Calculated properties

crystal; space group; system; theory; remark; result; experiment
Sc3SnB5 (scandium tin boride); P-6m2; -; DFT-PBEsol; -; formation energy -0.80 eV atom⁻¹; -
zinc orthotellurate; Ia-3; -; DFT (r2SCAN); -; average volume per atom 11.1 Å³ per atom; Zn3TeO6 (C2/c): volume = 11.32 Å³/atom (293 K, diffraction)
V3B4; Immm; -; DFT (r2SCAN); -; "shear elastic modulus 249 GPa; E-modulus 583 GPa"; -
Fe4Pd5B (iron palladium boride); Cm; -; DFT (r2SCAN); -; total magnetic moment per atom 1.29 μ_B/atom; -
copper(I) perrhenate; P-1; -; r2SCAN+U+rVV10; -; "ρ_calc 6.68 g/cm3; energy above the convex hull of competing phases 33 meV/atom"; CuReO4 (phase not stated): density = 5.7 g/cm³
SrCaTiO4 (strontium calcium titanium oxide); Pbcm; -; hybrid DFT (HSE06); -; formation energy -3.16 eV atom⁻¹; -
anti-Ruddlesden–Popper Ca4As2O; -; -; r2SCAN+rVV10; -; "ρ_calc 3.47 g/cm3; energy above the convex hull of competing phases -54 meV/atom; cohesion energy 4.53 eV atom⁻¹"; -
LiAs3O8; P21/c; -; HSEsol; -; total magnetic moment per atom 0.00 μ_B/atom; -
MgZnO2 (magnesium zinc oxide); R-3m; -; hybrid DFT (HSE06); -; calculated lowest direct bandgap 4.84 eV; MgZnO2 (alloy, P63mc): band gap = 4.5 eV (film)
TiGe2O6; P321; -; hybrid DFT (HSE06); -; "calculated lowest direct bandgap 4.32 eV; ρ_calc 5.61 g/cm3"; -
CdAl2SiP4; Pmn21; -; hybrid DFT (HSE06); -; calculated E_g 2.42 eV; -
SrSnSe2 (strontium tin selenide); R-3m; -; r2SCAN+rVV10; -; average volume per atom 29.1 Å³ per atom; -
Sc2Zr3Pb2B8 (scandium zirconium lead boride); P-6m2; -; DFT-PBEsol; -; compression modulus 135 GPa; -
NaTi4SiN3; Cmcm; -; DFT (r2SCAN); -; average volume per atom 13.3 Å³ per atom; -
LaCd3PSe3; R3m; -; r2SCAN+rVV10; -; compression modulus 58 GPa; -
CaCoGe (calcium cobalt germanide); P4/nmm; -; DFT (r2SCAN); -; formation energy -0.43 eV atom⁻¹; -
Nb4C3Sb2; P-3m1; (0001) surface; r2SCAN+rVV10; -; E_surf 0.20 J m-2; -
LiBeSb (lithium beryllium antimonide); P4/nmm; -; DFT (r2SCAN); -; total magnetic moment per atom 0.00 μ_B/atom; -
TmSbO4; P-1; -; hybrid DFT (HSE06); 4f levels left out; calculated E_g 4.29 eV; -
Lu2Mn2B7C; Pmc21; elements: metals; DFT (r2SCAN); -; lowest antisite pair formation energy 4.62 eV; -
Na15Mg4Al7Sn4O30; P1; -; DFT (r2SCAN); -; "ρ_calc 3.26 g/cm3; energy above the convex hull of competing phases 105 meV/atom; cohesion energy 4.81 eV atom⁻¹"; -
Mg4Zn3O7 (magnesium zinc oxide); I4/mmm; H interstitial (H_i); r2SCAN, against HSE06's band edges; -; "donor level below the CBM 0.12 eV; acceptor level position above E_v 3.73 eV; depth ΔE of the deepest defect level from the closer of E_c and E_v 0.12 eV; H⁺ interstitial formation energy at the top of the valence band (chemical potential from H2 gas) -0.18 eV"; -
Ca3CdO4 (calcium cadmium oxide); I4/mmm; -; r2SCAN+rVV10; -; total magnetic moment per atom 0.00 μ_B/atom; -
Sm-Mg-Cu compound SmMgCu; P-62m; -; DFT (r2SCAN); 4f moments left out; total magnetic moment per atom 0.00 μ_B/atom; -
CuCo2O4H; R-3m; -; r2SCAN+U; -; formation energy -1.12 eV atom⁻¹; -
La-Pb compound La4Pb3; I-43d; -; DFT (r2SCAN); -; average volume per atom 35.0 Å³ per atom; volume = 33.81 Å³/atom (diffraction)
Cs16Ag7Bi8RhCl48; Fm-3m; -; HSEsol; the magnetic order is undecided; total magnetic moment per atom 0.03 μ_B/atom; -
PtSnTe (platinum tin telluride); Pca21; -; r2SCAN+rVV10; -; average volume per atom 23.1 Å³ per atom; -
Cu2MgRe2Cl12 (copper magnesium rhenium chloride); P2; -; r2SCAN+rVV10; -; average volume per atom 22.7 Å³ per atom; -
AuAl3P2Te2; P-4m2; -; r2SCAN+rVV10; -; total magnetic moment per atom 0.00 μ_B/atom; -
CsZr14Ga4Si8Sb2; Immm; -; DFT (r2SCAN); -; "shear elastic modulus 63 GPa; E-modulus 156 GPa"; -
SiC; P-3m1; -; DFT (r2SCAN); -; formation energy -0.17 eV atom⁻¹; SiC (3C, F-43m): formation enthalpy = -64 kJ/mol